Simulation summary

trigonal Cd3Mg3Se2Te4 (#156), (0001) biaxial strain, ε = -1% / RS-DDH / calculated minimum vertical band gap: 1.919 eV
rhombohedral Ti3La4O12 (#148), (0001) biaxial strain, ε = +1.5% / hybrid DFT (HSE06) / calculated minimum vertical band gap: 4.446 eV [experiment: unstrained Ti3La4O12 (R-3): band gap = 3.9 eV (powder, diffuse reflectance)]
trigonal In2ScN3 (#164), (0001) biaxial strain, ε = -0.75% / DFT (LDA) / calculated minimum vertical band gap: 1.160 eV
Ba4CaSe5 (I4/mmm), on the lattice of Ba4CaTe5 / r²SCAN+D4 / calculated minimum vertical band gap: 2.525 eV
C5N4 (R3c), at 1.5 GPa / HSE06+D3 / calculated minimum vertical band gap: 7.311 eV
trigonal GeZr2S3Se3 (#156), (10-10) biaxial strain, ε = -0.75% / r²SCAN+rVV10 (remark: doubtful: the gap is so narrow that the bands may be crossed or inverted) / calculated minimum vertical band gap: 1.005 eV
RbCdSbBr3Cl3 (P1), +1.6% uniaxial strain along [100] / r²SCAN0+SOC / calculated minimum vertical band gap: 4.540 eV
hexagonal CuLiS (#187) / hybrid DFT (HSE06) / calculated minimum vertical band gap: 1.901 eV
BaSrCa3Te5 (Cm) / DFT (PBEsol) / calculated minimum vertical band gap: 1.929 eV
rhombohedral Sn2NaKCl6 (#146) / rSCAN / calculated minimum vertical band gap: 3.679 eV
monoclinic HgZnCd2Be2S6 (#8) / hybrid DFT (HSE06) / calculated minimum vertical band gap: 2.355 eV
monoclinic CuAuK2S2 (#12), in the K2AuCuSe2 lattice / TASK / calculated minimum vertical band gap: 2.304 eV